Calculated properties

Calculations on magnesium germanium nitride (MgGeN2) [R3m, No. 160] (-2.4% (0001) biaxial strain) with PBEsol on HSE06 bands+SOC yield an electron mobility at 300 K (mean over directions) of 764.3 cm²/(V s), an electron mobility at 300 K (in the strained plane, on average) of 822.0 cm²/(V s) and an electron mobility at 300 K (normal to the strained plane) of 648.9 cm²/(V s).
Calculations on ZnBeS2 [P3m1, No. 156] (+2% uniaxial strain parallel to [0001]) with PBEsol on HSE06 bands+SOC yield an electron mobility at 300 K (mean over directions) of 74.52 cm²/(V s), an electron mobility at 300 K (along the stress) of 70.15 cm²/(V s), an electron mobility at 300 K (across the stress, on average) of 76.71 cm²/(V s), a hole mobility at 300 K (mean over directions) of 49.62 cm²/(V s), a hole mobility at 300 K (along the stress) of 31.43 cm²/(V s) and a hole mobility at 300 K (across the stress, on average) of 58.71 cm²/(V s).
With PBEsol on HSE06 bands+SOC, we obtain for K2Te [Fm-3m] (at 4.5 GPa) an electron mobility at 300 K (mean over directions) of 117.6 cm²/(V s).
Experimentally, ZnSe (F-43m) has an electron mobility of 540 cm²/(V s) (sphalerite, 298 K) and a hole mobility of 28 cm²/(V s) (300 K, undoped). With PBEsol on HSE06 bands+SOC, we obtain for cubic zinc monoselenide an electron mobility at 300 K (mean over directions) of 797.9 cm²/(V s), an electron mobility at 300 K (in the strained plane, on average) of 797.9 cm²/(V s), an electron mobility at 300 K (normal to the strained plane) of 797.9 cm²/(V s), a hole mobility at 300 K (mean over directions) of 77.67 cm²/(V s), a hole mobility at 300 K (in the strained plane, on average) of 77.67 cm²/(V s) and a hole mobility at 300 K (normal to the strained plane) of 77.67 cm²/(V s).
Calculations on TiSiC2 [P-4m2] with PBEsol on HSE06 bands+SOC (remark: doubtful) yield an electron mobility at 300 K (mean over directions) of 738.6 cm²/(V s), an electron mobility at 300 K (in the basal plane) of 456.9 cm²/(V s), a hole mobility at 300 K (mean over directions) of 177.0 cm²/(V s) and a hole mobility at 300 K (along c) of 314.1 cm²/(V s).
Calculations on AlScYN3 [P3m1, No. 156] with PBEsol on HSE06 bands+SOC yield an electron mobility at 300 K (mean over directions) of 490.1 cm²/(V s), an electron mobility at 300 K (in the basal plane) of 491.7 cm²/(V s), an electron mobility at 300 K (along c) of 486.9 cm²/(V s), an electron mobility at 300 K (in the strained plane, on average) of 491.7 cm²/(V s), an electron mobility at 300 K (normal to the strained plane) of 486.9 cm²/(V s) and a hole mobility at 300 K (mean over directions) of 308.1 cm²/(V s).
In experiments on In0.5Ga0.5P (alloy, F-43m), the electron mobility is 3000 cm²/(V s) (2e+15 carriers per cm³, 300 K, undoped, n-type) and the hole mobility is 40 cm²/(V s) (1e+18 carriers per cm³, 300 K, p-type, Zn-doped). Calculations on ordered In0.5Ga0.5P [P3m1, No. 156] (+2.4% uniaxial strain parallel to [0001]) with PBEsol on HSE06 bands+SOC yield an electron mobility at 300 K (mean over directions) of 2765 cm²/(V s), an electron mobility at 300 K (along the stress) of 2817 cm²/(V s), an electron mobility at 300 K (across the stress, on average) of 2739 cm²/(V s), a hole mobility at 300 K (mean over directions) of 178.0 cm²/(V s), a hole mobility at 300 K (along the stress) of 97.90 cm²/(V s) and a hole mobility at 300 K (across the stress, on average) of 218.0 cm²/(V s).
With PBEsol on HSE06 bands+SOC, we obtain for cubic antiperovskite Ca3NSb (-0.8% uniaxial strain parallel to [001]) an electron mobility at 300 K (mean over directions) of 195.6 cm²/(V s), an electron mobility at 300 K (along the stress) of 139.8 cm²/(V s), an electron mobility at 300 K (across the stress, on average) of 223.5 cm²/(V s), a hole mobility at 300 K (mean over directions) of 284.2 cm²/(V s), a hole mobility at 300 K (along the stress) of 341.3 cm²/(V s) and a hole mobility at 300 K (across the stress, on average) of 255.6 cm²/(V s).
As measured, CdTe (F-43m) has an electron mobility of 1100 cm²/(V s) (zincblende) and a hole mobility of 100 cm²/(V s) (maximum value). With PBEsol on HSE06 bands+SOC, we obtain for zinc blende cadmium(II) telluride [F-43m, No. 216] an electron mobility at 300 K (mean over directions) of 1283 cm²/(V s) and a hole mobility at 300 K (mean over directions) of 101.8 cm²/(V s).
With PBEsol on HSE06 bands+SOC, we obtain for InBN2 [P-4m2, No. 115] an electron mobility at 300 K (mean over directions) of 704.3 cm²/(V s), an electron mobility at 300 K (in the basal plane) of 711.0 cm²/(V s), an electron mobility at 300 K (along c) of 690.9 cm²/(V s), a hole mobility at 300 K (mean over directions) of 86.59 cm²/(V s), a hole mobility at 300 K (in the basal plane) of 88.11 cm²/(V s) and a hole mobility at 300 K (along c) of 83.56 cm²/(V s).
Experimentally, BN (F-43m) has an electron mobility of 200 cm²/(V s) (zincblende, n-type, highest achieved, donor density 6e16 cm-3) and a hole mobility of 500 cm²/(V s) (cubic, 300 K). Calculations on cubic boron nitride with PBEsol on HSE06 bands+SOC yield an electron mobility at 300 K (mean over directions) of 1056 cm²/(V s) and a hole mobility at 300 K (mean over directions) of 319.3 cm²/(V s).
Calculations on GaSrGeH [P3m1, No. 156] with PBEsol on HSE06 bands+SOC yield an electron mobility at 300 K (mean over directions) of 219.2 cm²/(V s), an electron mobility at 300 K (in the basal plane) of 293.6 cm²/(V s), an electron mobility at 300 K (along c) of 70.41 cm²/(V s), an electron mobility at 300 K (in the strained plane, on average) of 293.6 cm²/(V s), an electron mobility at 300 K (normal to the strained plane) of 70.41 cm²/(V s) and a hole mobility at 300 K (mean over directions) of 357.7 cm²/(V s).
With PBEsol on HSE06 bands+SOC, we obtain for NaSbN2 [R-3m, No. 166] an electron mobility at 300 K (mean over directions) of 610.2 cm²/(V s), an electron mobility at 300 K (in the basal plane) of 758.1 cm²/(V s), an electron mobility at 300 K (along c) of 314.5 cm²/(V s), a hole mobility at 300 K (mean over directions) of 16.64 cm²/(V s), a hole mobility at 300 K (in the basal plane) of 24.47 cm²/(V s) and a hole mobility at 300 K (along c) of 0.974 cm²/(V s).
With PBEsol on HSE06 bands+SOC, we obtain for half-Heusler PtHfGe (+1% (110) biaxial strain) an electron mobility at 300 K (mean over directions) of 63.81 cm²/(V s), an electron mobility at 300 K (in the strained plane, on average) of 66.92 cm²/(V s), an electron mobility at 300 K (normal to the strained plane) of 57.59 cm²/(V s), a hole mobility at 300 K (mean over directions) of 308.4 cm²/(V s), a hole mobility at 300 K (in the strained plane, on average) of 207.3 cm²/(V s) and a hole mobility at 300 K (normal to the strained plane) of 510.6 cm²/(V s).
With PBEsol on HSE06 bands+SOC, we obtain for B2NP [P3m1, No. 156] (+3.6% shear, axes [11-20] and [1-100]) (remark: doubtful) an electron mobility at 300 K (mean over directions) of 387.0 cm²/(V s).
When InP (F-43m) is measured, the electron mobility is 4600 cm²/(V s) (cubic, -43m, 300 K, undoped) and the hole mobility is 150 cm²/(V s) (low-field). With PBEsol on HSE06 bands+SOC, we obtain for zinc blende indium monophosphide an electron mobility at 300 K (mean over directions) of 3680 cm²/(V s) and a hole mobility at 300 K (mean over directions) of 169.4 cm²/(V s).
Experiment gives CdSe (zincblende, F-43m) at ambient pressure a hole mobility of 10 cm²/(V s) (intrinsic). Experiment gives CdSe (β, F-43m) at ambient pressure an electron mobility of 500 cm²/(V s) (single crystal, 300 K, largest measured, nearly pure). With PBEsol on HSE06 bands+SOC, we obtain for zinc blende cadmium(II) selenide [F-43m, No. 216] (3 GPa) an electron mobility at 300 K (mean over directions) of 774.3 cm²/(V s) and a hole mobility at 300 K (mean over directions) of 59.79 cm²/(V s).
In experiments on ZnO (adamantine, P63mc), the electron mobility is 200 cm²/(V s) (300 K, Hall mobility). With PBEsol on HSE06 bands+SOC, we obtain for zinc monoxide (ZnO) [F-43m, No. 216] an electron mobility at 300 K (mean over directions) of 310.2 cm²/(V s), an electron mobility at 300 K (in the strained plane, on average) of 310.2 cm²/(V s) and an electron mobility at 300 K (normal to the strained plane) of 310.2 cm²/(V s).
Calculations on ordered Mg0.5Zn0.5Te [P-4m2, No. 115] with PBEsol on HSE06 bands+SOC yield an electron mobility at 300 K (mean over directions) of 671.3 cm²/(V s), an electron mobility at 300 K (in the basal plane) of 681.4 cm²/(V s), an electron mobility at 300 K (along c) of 651.1 cm²/(V s), an electron mobility at 300 K (in the strained plane, on average) of 681.4 cm²/(V s), an electron mobility at 300 K (normal to the strained plane) of 651.1 cm²/(V s) and a hole mobility at 300 K (mean over directions) of 64.99 cm²/(V s).
When GaP (F-43m) is measured, the electron mobility is 150 cm²/(V s) (zincblende, 300 K, intrinsic) and the hole mobility is 135 cm²/(V s) (295 K, Hall mobility). With PBEsol on HSE06 bands+SOC, we obtain for zinc blende gallium monophosphide an electron mobility at 300 K (mean over directions) of 278.7 cm²/(V s) and a hole mobility at 300 K (mean over directions) of 239.3 cm²/(V s).
With PBEsol on HSE06 bands+SOC, we obtain for InNaSe2 [R-3m, No. 166] an electron mobility at 300 K (mean over directions) of 80.39 cm²/(V s), an electron mobility at 300 K (in the basal plane) of 88.28 cm²/(V s), an electron mobility at 300 K (along c) of 64.60 cm²/(V s), an electron mobility at 300 K (in the strained plane, on average) of 88.28 cm²/(V s), an electron mobility at 300 K (normal to the strained plane) of 64.60 cm²/(V s) and a hole mobility at 300 K (mean over directions) of 10.96 cm²/(V s).
Calculations on MgZnSSe [Pmm2] with PBEsol on HSE06 bands+SOC yield an electron mobility at 300 K (mean over directions) of 345.4 cm²/(V s), an electron mobility at 300 K (in the strained plane, on average) of 357.4 cm²/(V s), an electron mobility at 300 K (normal to the strained plane) of 321.4 cm²/(V s), a hole mobility at 300 K (mean over directions) of 34.35 cm²/(V s), a hole mobility at 300 K (in the strained plane, on average) of 43.35 cm²/(V s) and a hole mobility at 300 K (normal to the strained plane) of 16.36 cm²/(V s).
Experiment gives InGa2N3 (alloy, P63mc) an electron mobility of 30 cm²/(V s) (film, doped, 300 nm, 1.7e+19 carriers per cm³, in the basal plane, 295 K, Hall mobility, mid-infrared optical Hall effect) and an electron mobility of 65 cm²/(V s) (film, doped, 300 nm, 1.7e+19 carriers per cm³, along c, 295 K, Hall mobility, mid-infrared optical Hall effect). With PBEsol on HSE06 bands+SOC, we obtain for InGa2N3 [I-4m2, No. 119] an electron mobility at 300 K (mean over directions) of 1988 cm²/(V s), an electron mobility at 300 K (in the basal plane) of 1942 cm²/(V s), an electron mobility at 300 K (along c) of 2080 cm²/(V s), a hole mobility at 300 K (mean over directions) of 99.69 cm²/(V s), a hole mobility at 300 K (in the basal plane) of 104.2 cm²/(V s) and a hole mobility at 300 K (along c) of 90.62 cm²/(V s).
Calculations on zinc silicon nitride (ZnSiN2) [R3m, No. 160] (-1.5% (0001) biaxial strain) with PBEsol on HSE06 bands+SOC yield an electron mobility at 300 K (mean over directions) of 472.1 cm²/(V s), an electron mobility at 300 K (in the strained plane, on average) of 533.3 cm²/(V s), an electron mobility at 300 K (normal to the strained plane) of 349.8 cm²/(V s), a hole mobility at 300 K (mean over directions) of 43.86 cm²/(V s), a hole mobility at 300 K (in the strained plane, on average) of 61.29 cm²/(V s) and a hole mobility at 300 K (normal to the strained plane) of 8.994 cm²/(V s).